Compound  Space group  Case  Theory  Remark  Result  measured
Na3LuBr6  R3  -  HSE06  without LO-TO splitting  highest optical phonon frequency at Γ 169 cm⁻¹  -
Ni2CuIn  P4/mmm  -  PBEsol  -  lowest zone-centre optic mode frequency (negative when imaginary) 125.7 cm⁻¹  -
InGa3AsBi3  R3m  -  HSE06  -  mean atomic volume 31.2 Å³ per atom  -
KBrCl2  P63/mmc  -  r2SCAN  -  mean atomic volume 40.2 Å³ per atom  -
ScGaAlN3  Imm2  -  PBEsol  doubtful  lattice thermal conductivity at 300 K, averaged over x, y and z 7.483 W/(m·K); mean phonon thermal conductivity κph at 300 K, excluding phonon-isotope scattering 7.497 W/(m·K)  -
ScInZn2Rh2O8  C2/m  -  MACE-MPA-0 (machine-learned potential)  -  E_form -1.70 eV/atom  -
La3LuS4F4  Imm2  -  r2SCAN-L  -  conduction-band effective mass 0.51 m_e  -
Ta3MoN2  P3m1  -  PBEsol+DMFT  -  largest screened d-shell local moment in the paramagnetic phase 0.138 μB; maximum short-time (τ = 0) d-shell moment 1.770 μB; quasi-particle mass in units of the bare band mass 1.058  -
BaAg2Sn2  I4/mmm  +0.75% biaxial strain parallel to (100)  TM  -  mean atomic volume 26.3 Å³ per atom  unstrained BaAg2Sn2 (I4/mmm): volume 26.26 Å³/atom (diffraction)
MoSi2-type Ti2Pd  I4/mmm  -  r2SCAN  -  E_form -0.47 eV/atom  -
Pb4CdS3Se2  R3m  -  MACE-MPA-0 (machine-learned potential)  without LO-TO splitting  highest optical phonon frequency at Γ 249 cm⁻¹  -
Hf2TiRu3Fe3Ge3  Imm2  -  SevenNet-0 (machine-learned potential)  -  maximum phonon frequency at Γ (simulation cell) 245.2 cm⁻¹; mixing enthalpy with respect to F-43m TiRuFeGe and F-43m HfRuFeGe -10.21 meV per atom  -